## Al4As3Sb (Pmm2), at 3 GPa
PET-OMAD-S+D3(BJ) (machine-learned potential) results
average volume per atom: 23 Å^3/atom

## Sr2La2O2Te3 (C2/m)
HISS results
average volume per atom: 30 Å^3/atom

## Mg2CdTe3 (Cmc21)
optB86b-vdW+U results
average volume per atom: 34 Å^3/atom

## Pb3ZnS3Te (R3m)
BLYP results
remark: doubtful: it relaxed to a cell whose proportions differ from the given one's by over 8%
average volume per atom: 34 Å^3/atom

## V2Ru3Zn (P4/mmm)
DFT-PBEsol results
average volume per atom: 13 Å^3/atom

## Sn2Ge3C (P3m1), biaxial ε∥ = +2.4%, (10-10) plane
DFT-PBEsol results
average volume per atom: 23 Å^3/atom

## emplectite (CuBiS2), uniaxial strain ε = -2.4% along [001]
DFT-PBEsol results
average volume per atom: 21 Å^3/atom
expt.: unstrained CuBiS2 (Pnma): volume = 21.81 Å³/atom (diffraction)

## Ca2LaSi6 (P6/mmm)
DFT-PBEsol results
average volume per atom: 20 Å^3/atom

## CuAuZnSnSe4 (I-4)
TPSSh results
average volume per atom: 25 Å^3/atom

## RbSnP (R3m)
DFT-PBEsol results
average volume per atom: 31 Å^3/atom

## Fe3Cu (P63/mmc)
DFT-PBEsol results
average volume per atom: 11 Å^3/atom

## Cu2ZrAs2 (P-3m1)
DFT-HSE06 results
average volume per atom: 17 Å^3/atom

## Y3AuZn2 (P4/mmm)
DFT-r2SCAN results
average volume per atom: 23 Å^3/atom

## Rb2NaNbSe4 (I-42m)
DFT-HSE06 results
average volume per atom: 33 Å^3/atom

## Ti2InS (R3m)
r2SCAN+rVV10 results
average volume per atom: 18 Å^3/atom

## Sc2YN3 (Cmcm)
DFT-PBEsol results
average volume per atom: 12 Å^3/atom

## TiRuSi (I4mm)
DFT-PBEsol results
average volume per atom: 14 Å^3/atom
expt.: TiRuSi (Ima2): volume = 14.16 Å³/atom (diffraction)

## Sr3VPO8 (R3m)
DFT-HSE06 results
average volume per atom: 14 Å^3/atom

## WTiSi2 (Imm2)
SevenNet-l3i5 (machine-learned potential) results
average volume per atom: 15 Å^3/atom

## SrAg2GaAl (Imm2)
rev-vdW-DF2 results
average volume per atom: 22 Å^3/atom

## K2CuBi (Cmcm)
PET-MAD-S 1.6 (machine-learned potential) results
average volume per atom: 34 Å^3/atom

## ScAgAlSn (Pmmm)
DFT-r2SCAN results
average volume per atom: 19 Å^3/atom

## L10 VIr (P4/mmm), biaxial ε∥ = +0.5%, (100) plane
OFR2 results
average volume per atom: 14 Å^3/atom
expt.: unstrained VIr (P4/mmm): volume = 13.79 Å³/atom (diffraction)

## Ga5PAs4 (I-4m2)
DFT-PBEsol results
average volume per atom: 22 Å^3/atom